First-principles data

GFN1-xTB (tight binding) gives Zr2Co12GaSi6 [Pm, #6] (close pair) (remark: doubtful: it includes the strain energy of another functional's geometry) a pair binding energy (negative = bound) of 0.655 eV.
DFT-HSE06 gives zircon-type scandium orthovanadate [I4_1/amd, #141] a computed energy band gap of 4.3 eV. Experimentally, ScVO4 (I41/amd) has an optical gap of 3.49 eV (77 K, lowest band of the luminescence excitation spectrum).
DFT-PBEsol gives the (11-20) surface of Mn2IrN [P-6m2] (6.6 Å film) (remark: doubtful) a D(E) averaged from about 0.2 eV below to about 0.2 eV above EF of 0.910 states/eV per atom, a spin polarization near the Fermi level of 1.90 % and a highest spin moment of any atom of 2.371 μB.
DFT-PBEsol gives a neutral B interstitial in BaNi2Ga2 [Cmcm] (30-atom cell, from the pure elements) a formation enthalpy of 0.2 eV.
DFT-PBEsol predicts that V2AgO6 [P-1, #2] has a Debye temperature ΘD from the average sound velocity of 339.0 K.
DFT-HSE06 predicts that Si substituting for As (next to 6 Rh and 3 Sc) in ScRhAs [P31m] (1 in 9) has an energy of substitution of -0.6 eV.
DFT-HSE06 predicts that the ZrMo2SiC4(11-20) surface [P3m1, #156] (5.1 Å film) has a computed energy band gap of 0.0 eV.
DFT-r2SCAN predicts that neutral V_Ag in ScPtAg [P4/nmm, #129] (24-atom cell) has a D(E) averaged from about 0.4 eV below to about 0.4 eV above EF of 0.509 states/eV per atom.
DFT-HSE06 predicts that neutral Ir_Ga (11-fold site) in ZrIrGa5 [P4/mmm, #123] (28-atom cell, from the pure elements) (remark: doubtful: it includes the strain energy of another functional's geometry) has a formation enthalpy of -0.3 eV.
DFT-r2SCAN gives neutral V_Cu (site 2 of 2) in NbCu2 [P6_3/mmc, #194] (36-atom cell) an average outward displacement of the defect's nearest neighbors of -0.076 Å and a largest host-atom relaxation distance of 0.080 Å.
HLE17 gives Cr5Al8 [R3m, #160] (remark: doubtful) a D(E) averaged from about 0.4 eV below to about 0.4 eV above EF of 0.503 states/eV per atom, a spin polarization near the Fermi level of -5.21 % and a highest spin moment of any atom of 3.301 μB.
MACE-MPA-0 (machine-learned potential) gives Ca5Ga [P4/mmm, #123] an isotropic shear modulus μ (Hill approximation) of 13.27 GPa, a Hill-averaged Young's modulus of 32.63 GPa, a second-order elastic constant C11 of 44.04 GPa, a second-order elastic constant C12 of 3.06 GPa, a second-order elastic constant C13 of 14.79 GPa and a second-order elastic constant C33 of 27.93 GPa.